Formula	Space group	Case	Method	Result	expt.
tetragonal Cr-Co-Ga compound CrCo4Ga3	P4/mmm, #123	-	PBEsol	a 2.841 angstrom; c 11.29 angstrom; mass density 9.057 g/cm3; average nearest-neighbor distance 2.446 angstrom	-
monoclinic Si7C	Pm, #6	under 10 GPa	r2SCAN	a 5.896 angstrom; lattice parameter b 3.516 angstrom; c 6.170 angstrom; mass density 2.708 g/cm3; average nearest-neighbor distance 2.085 angstrom; shortest C–neighbor distance in the first coordination shell 1.897 angstrom	-
monoclinic C5Cl3MnO5Sn	P2_1/c, #14	-	r²SCAN+rVV10	a 13.80 angstrom; lattice parameter b 12.91 angstrom; c 12.77 angstrom; mass density 2.471 g/cm3; average nearest-neighbor distance 1.506 angstrom; conventional unit-cell parameter β 97.31 °	a = 14.1, b = 13.38, c = 13.27 Å (crystal structure determination, on the paper's own axes)
GeH3Cl	Cmc21	at 3 GPa	HSE06+D3	a 6.600 angstrom; lattice parameter b 5.194 angstrom; c 7.835 angstrom; mass density 2.748 g/cm3; average nearest-neighbor distance 1.647 angstrom; shortest Ge–neighbor distance in the first coordination shell 1.507 angstrom	-
monoclinic CuGaTeS	Cc, #9	(001) biaxial strain, ε = +2%	HSE06	a 8.236 angstrom; lattice parameter b 8.239 angstrom; c 6.792 angstrom; mass density 5.221 g/cm3; average nearest-neighbor distance 2.405 angstrom; shortest Cu–neighbor distance in the first coordination shell 2.343 angstrom	-
tetragonal Sc6AlN7 (scandium aluminum nitride)	I4/mmm, #139	under 1.5 GPa	r2SCAN	a 3.155 angstrom; c 30.97 angstrom; mass density 4.253 g/cm3; average nearest-neighbor distance 2.163 angstrom; shortest Sc–neighbor distance in the first coordination shell 2.095 angstrom; maximum first-shell Sc–neighbour separation r_max 2.303 angstrom	-
orthorhombic Nb-Ni-Al compound NbNi2Al8	Immm, #71	-	r2SCAN	a 3.846 angstrom; lattice parameter b 7.171 angstrom; c 11.77 angstrom; mass density 4.359 g/cm3; average nearest-neighbor distance 2.576 angstrom; shortest Ni–neighbor distance in the first coordination shell 2.521 angstrom	-
trigonal ordered NbS0.5Se0.5Te	P3m1, #156	(0001) biaxial strain, ε = +1%	r²SCAN+rVV10	a 3.583 angstrom; c 26.64 angstrom; mass density 6.189 g/cm3; average nearest-neighbor distance 2.633 angstrom; shortest Se–neighbor distance in the first coordination shell 2.594 angstrom; maximum first-shell Se–neighbour separation r_max 2.595 angstrom	-